Simulation summary

vdW-DF-cx run on Ag₂TlSe₂ in #139 finished: mean atomic volume = 24.1 Å³ per atom
MS2 run on Ge₂COS in #9, biaxial ε∥ = +1.5%, (001) plane finished: theoretical band gap Eg = 1.68 eV
r2SCAN meta-GGA run on rock-salt AgBr in #225, biaxial ε∥ = -0.5%, (111) plane (remark: without LO-TO splitting) finished: highest optical phonon frequency at Γ = 85 cm⁻¹ [experiment: unstrained AgBr (Fm-3m): highest zone-centre phonon 79 cm⁻¹ (290 K, far-infrared reflection)]
DFT-LDA run on Ge₂Si in #44 (remark: doubtful) finished: conduction-band effective mass = 0.25 mₑ
r2SCAN meta-GGA run on ordered Zn₀.₅Cd₀.₅In₂Se₄ in #5, +1% strain along the [001] axis, no transverse cell relaxation finished: mean nearest-neighbour distance = 2.567 angstrom, shortest Se–X distance (X in the first shell) = 2.490 angstrom, longest center-to-vertex distance in the Se coordination polyhedron = 2.658 angstrom
rev-vdW-DF2 run on InLiO in #12, at p = 8 GPa finished: mean atomic volume = 15.0 Å³ per atom
DFT (PBE) run on ZnSiN₂ in #156, biaxial ε∥ = +1%, (11-20) plane finished: E_strain = 2.216 meV per atom, average in-plane stress (σxx + σyy)/2 (tensile > 0) = 3.389 GPa
DFT (PBEsol) run on ScIn3Al2N6 in Cm finished: harmonic mean of the directional hole effective masses = 1.179 mₑ